Simulation summary

When Ge4SSe3 (Pm) is calculated with rVV10, the lattice constant a is 4.509 Å, the lattice constant b is 3.888 Å, the lattice constant c is 11.14 Å, the density is 4.759 g/cm³, the mean distance to the nearest neighbour is 2.568 Å and the β of the conventional cell is 90.42 °.
When a sheet of TiWS2Se2 is calculated with PBE+rVV10L, the density of states within about 0.2 eV of the Fermi level is 0.453 states/eV per atom.
When YScInN3 (Cm) is calculated with GGA-PBEsol (remark: doubtful), the hole mass (harmonic mean over directions) is 0.393 m_e.
We ran r²SCAN on YSc2InN4 (#119) and found that its lattice constant a is 4.655 Å, its lattice constant c is 9.276 Å, its density is 5.776 g/cm³, its mean distance to the nearest neighbour is 2.252 Å, its shortest distance from Y to its first shell of neighbours is 2.330 Å and its longest distance from Y to its first shell of neighbours is 2.402 Å.
Measurements on Ru (P63/mmc) find a volume of 13.55 Å³/atom (diffraction). We ran GGA-PBEsol on hcp ruthenium (#194) and found that its volume is 13 Å³/atom.
We ran LDA+SOC on La3AlB (#221) (on the lattice of La3AlC) and found that its density of states within about 0.2 eV of the Fermi level is 0.982 states/eV per atom.
When TiNbO4 (#119) is calculated with GGA-PBEsol, the density of states within about 0.2 eV of the Fermi level is 0.586 states/eV per atom, the spin polarisation near the Fermi level is 54.01 % and the largest spin moment on one atom is 0.384 μB.
We ran GGA-PBEsol on CoCuAl3 (#107) (-2% biaxial strain in the (001) plane) and found that its density of states within about 0.2 eV of the Fermi level is 0.479 states/eV per atom and its mean in-plane stress, positive in tension is -2.517 GPa.
We ran MACE-MPA-0+D3(BJ) (machine-learned potential) on TaSbO5 (#26) (remark: doubtful; without LO-TO splitting) and found that its top optical phonon is 914 cm-1.
Measurements on GaAs (P63mc) find a highest zone-centre phonon of 267 cm⁻¹ (nanostructure, Raman scattering at room temperature). When wurtzite gallium arsenide (#186) is calculated with PW91 (remark: without LO-TO splitting), the top optical phonon is 254 cm-1.
When TaNb3N4 (C2/m) is calculated with GGA-PBE, the energy of formation is -1.1 eV/atom.
We ran GGA-PBE on W3MoO12 (Cmmm) (remark: doubtful: the gap is so narrow that the bands may be crossed or inverted) and found that its theoretical smallest direct gap is 0.180 eV.
We ran DFT-LDA on SnSi11 (Cm) (-2.25% uniaxial strain along [001]) and found that its theoretical band gap is 0.3 eV.
In experiments on GeS (Pnma), the hole mass is 2.44 m_e (orthorhombic layered, along c, 77 K, ARPES). We ran DFT-LDA on orthorhombic GeS (Pnma) (remark: doubtful: the k-points may have missed a band edge, or a crossing of bands) and found that its hole mass (harmonic mean over directions) is 0.404 m_e.
When GaAl2Sb3 (#156) is calculated with PBE+D3, the volume is 30 Å³/atom.
When wurtzite gallium nitride (-1.5% biaxial strain in the (11-20) plane) is calculated with GGA-PBEsol, the lowest optical phonon at the zone centre (negative if imaginary) is 133.9 cm⁻¹.
When AsBNP (#156) is calculated with GGA-PBEsol, the density of states within about 0.2 eV of the Fermi level is 0.410 states/eV per atom and the mean Fermi velocity is 3.918 10⁵ m/s.
We ran GGA-PBEsol on MgAl2HfO6 (I-42m) and found that its mean electron mass is 0.68 m_e.
We ran GGA-PBEsol on IrRhPt6 (#187) (-3.6% biaxial strain in the (0001) plane, other dimensions held) and found that its density of states within about 0.2 eV of the Fermi level is 1.517 states/eV per atom, its energy relative to the unstrained cell is 95.79 meV/atom and its mean in-plane stress, positive in tension is -32.58 GPa.
We ran GGA-PBE on Cd4S3Se (Amm2) (-1.5% uniaxial strain along [010]) and found that its volume is 27 Å³/atom.
When CsAg3O2 (#164) is calculated with GGA-PBE, the mean electron mass is 1.32 m_e.
When Al2ScInN4 (P2/m) (+2.4% uniaxial strain along [001]) is calculated with r²SCAN (remark: doubtful), the mean electron mass is 0.58 m_e.
We ran DFT-LDA on Mo2S2SeTe (P3m1) (+3% biaxial strain in the (0001) plane, other dimensions held) and found that its energy relative to the unstrained cell is 26.39 meV/atom and its mean in-plane stress, positive in tension is 6.905 GPa.
When LaBiAl2O6 (#121) is calculated with MS2, the mean electron mass is 0.30 m_e.